Compound & Space group & Theory & Result & experiment \\
\hline
tetragonal Cu2S4TiZn & I-4 & r2SCANh & volume 18.9 Å^3/atom & - \\
NiFeO(PO4) & Pnma & r2SCAN+U & net spin moment 0.00 Bohr magnetons per atom & - \\
tetragonal AsInMn & P4/nmm & r2SCAN & largest atomic magnetic moment 3.83 Bohr magnetons; spontaneous magnetization 0.00 T; unsigned degree of spin polarisation at E_F 0.0 %; min(E_non-FM) − E_FM -304 meV per magnetic atom & - \\
rhombohedral NaO3Os & R-3 & r2SCAN & largest atomic magnetic moment 1.18 Bohr magnetons; spontaneous magnetization 0.00 T & NaO3Os (perovskite, Pnma): ordered moment = 1 μB (for Os) \\